* antiperovskite CdCNi3 (Pm-3m, #221): DFT (r2SCAN) (remark: without LO-TO splitting) highest-frequency Γ mode without LO–TO splitting 531 cm-1
* SnSi7C8 (Cm, #8): SevenNet-0 (machine-learned potential) formation energy from the elements -0.09 eV/atom
* Cu3Se2Te (P3m1, #156), +2% isotropic strain within the (0001) plane: PET-OMat-S (machine-learned potential) strain energy 5.942 meV atom⁻¹, half-trace of the in-plane stress tensor (compression negative) 2.167 GPa
* Hg2STe (P-4m2, #115), -0.5% isotropic strain within the (001) plane: Stillinger-Weber (force field) cell volume per atom 29.0 Å³ per atom
* Pt6RhIr (P-6m2, #187), -2.4% isotropic strain within the (0001) plane: DFT (r2SCAN) cell volume per atom 14.7 Å³ per atom
* FePtPd2Ni4 (Pmm2): EAM (force field) lowest ω_opt(Γ) (< 0 if imaginary) 102.1 cm-1
* Ti2CaBaO6 (P4/mmm, #123): DFT (r2SCAN) electron band mass 0.62 m_e
* Sn3PbBa2O9 (P4/mmm, #123), +3% uniaxial deformation along [100]: DFT-PBE cell volume per atom 14.6 Å³ per atom
* B4 magnesium sulfide, +1.6% isotropic strain within the (0001) plane: PET-OMat-S (machine-learned potential) strain energy 3.177 meV atom⁻¹, half-trace of the in-plane stress tensor (compression negative) 1.375 GPa
* FeTe (Cmcm), on the lattice of VTe: DFT (r2SCAN) D(E) averaged from about 0.4 eV below to about 0.4 eV above EF 0.854 states/eV per atom, maximum spin magnetic moment on a single atom 3.016 Bohr magnetons; vs experiment: unstrained FeTe (P4/nmm): ordered moment = 2 μB (for Fe, approximate, slightly off-stoichiometric)
* Ag2KPS4 (I-42m, #121), +1% isotropic strain within the (100) plane: DFT-PBEsol lattice parameter c 8.361 Å, ρ_calc 3.893 g cm⁻³, mean nearest-neighbor separation 2.310 Å, d_min(Ag–first shell) 2.530 Å, longest Ag–neighbour distance in the first coordination sphere 2.567 Å, strain along the (100) plane normal -1.115 %; vs experiment: unstrained Ag2KPS4 (I-42m): a = 6.598, c = 8.155 Å (single crystal, 293 K, single-crystal X-ray diffraction)
* TaSbO5 (Amm2, #38): DFT-PBEsol cell volume per atom 13.8 Å³ per atom
* W5Ta5N12 (P321, #150): DFT-PBEsol formation energy from the elements -0.82 eV/atom
* Ti4Si3Ge (P2/m, #10): DFT-PBE formation energy from the elements -0.50 eV/atom
* AuInO (P4/mmm, #123): DFT-PBEsol lowest ω_opt(Γ) (< 0 if imaginary) -49.07 cm-1
* ZrFe2BaO6 (R3, #146): PET-OMat-S (machine-learned potential) cell volume per atom 12.9 Å³ per atom
* rhombohedral antimony selenide: PBE+D3(BJ) cell volume per atom 26.3 Å³ per atom; vs experiment: Sb2Se3 (Pnma): volume = 26.92 Å³/atom (diffraction)
* Hg2Cd3S3Se2 (R3m, #160), -1% isotropic strain within the (0001) plane: DFT-PBE cell volume per atom 27.5 Å³ per atom
* Sn2GeSiO8 (R3m): HSE06@PBE calculated E_gap 4.12 eV
* In3AsSb2 (Imm2), +1.5% biaxial strain in the (001) plane: r²SCAN+D3(BJ)-ATM cell volume per atom 32.9 Å³ per atom
* BaSiCO (P3m1, #156): DFT (LDA) formation energy from the elements 0.00 eV/atom
* ZrTaBa2O6 (P4/mmm, #123), under an applied pressure of 2.5 GPa: DFT-PBEsol D(E) averaged from about 0.2 eV below to about 0.2 eV above EF 0.183 states/eV per atom
* Hf2SnCaO6 (Amm2, #38): DFT-PBEsol electron band mass 0.77 m_e
* InAlSe2Te (Cm), +1.5% uniaxial strain along [100], other dimensions held: PBE+D3(BJ) mean nearest-neighbor separation 2.624 Å, d_min(Te–first shell) 2.813 Å, longest Te–neighbour distance in the first coordination sphere 3.321 Å